- SiC2N4 in Pn-3m, at 1 GPa: GGA-PBEsol εs 4.7
- PdAuAgIn in I-4m2, -1.2% biaxial strain in the (100) plane: r2SCAN+SOC mean atomic volume 17.2 Å³ per atom
- Sc2ZnAl3 in R-3m: BEEF-vdW density of states N(E) averaged over approximately EF ± 0.2 eV 0.755 states/eV per atom
- MgHgS2 in Cm: PBE0 calculated Eg 3.07 eV
- CaCo3ZnAl in P2/m: PBEsol+DMFT calculated Eg 0.00 eV
- RaAuSF in P4/nmm: PET-MAD-S 1.6 (machine-learned potential) formation energy from the elements -2.07 eV/atom
- Cu3S2 in R32, on the lattice of Pd3S2: HISS lowest zone-centre optic mode frequency (negative when imaginary) 78.14 cm-1
- LiHS in Ama2: optPBE-vdW formation energy from the elements -0.88 eV/atom; vs experiment: LiHS (phase not stated): formation enthalpy -254.4 kJ/mol
- Ta5Hg in P4/mmm: HSE06 density of states N(E) averaged over approximately EF ± 0.2 eV 0.958 states/eV per atom
- Ca2ZnTe3 in P-3m1: r²SCAN hole effective mass mh* harmonically averaged over directions 0.348 m_0
- BaSnTeO6 in P-6c2, on the lattice of BaGeTeO6: DD-r2SCANH calculated direct band gap 7.130 eV
- Ti3O in R-3c: mBEEF formation energy from the elements -1.46 eV/atom
- BaPt2In2 in I4/mmm, at 3 GPa: HISS (remark: without LO-TO splitting) highest-frequency Γ mode without LO–TO splitting 163 cm-1
- ZnIn2GeN4 in I-42m: GGA-PBEsol (remark: without LO-TO splitting) highest-frequency Γ mode without LO–TO splitting 678 cm-1
- ZrSc2Pt3Pd3In3 in Imm2, +2% biaxial strain in the (100) plane: HSE06 density of states N(E) averaged over approximately EF ± 0.4 eV 0.409 states/eV per atom, ΔE vs. the undeformed cell 9.353 meV atom⁻¹, average in-plane stress (tensile positive) 4.089 GPa
- CoSnSi in F-43m: GGA-PBEsol (remark: doubtful: two programs disagree under PBEsol) electron-phonon coupling parameter 0.540
- MoN2 in P63/mmc: HSE06 calculated Eg 1.55 eV
- RhMn in Pm-3m: MS2 mean atomic volume 13.7 Å³ per atom; vs experiment: volume 14.20 Å³/atom (diffraction)
- Ba2SnO4 in P21/m, at 4 GPa: GGA-PBEsol calculated Eg 2.93 eV
- TiSe2 in Pnma: SevenNet-l3i5 (machine-learned potential) (remark: doubtful: it relaxed to a cell whose proportions differ from the given one's by over 8%; without LO-TO splitting) highest-frequency Γ mode without LO–TO splitting 251 cm-1
- Hf2Pd3Pt3 in Fmmm: GGA-PBEsol bulk elastic modulus 231 GPa
- In3Ga2P3Sb2 in R3m, +1% uniaxial strain along [1-100]: HSE06 mean atomic volume 27.1 Å³ per atom
- Ba2Br5 in Ibam, -2.25% biaxial strain in the (001) plane: vdW-DF-cx calculated Eg 0.00 eV
- Al2PBi in I-42d, +1.5% uniaxial strain along [001]: HSE06 calculated direct band gap 1.585 eV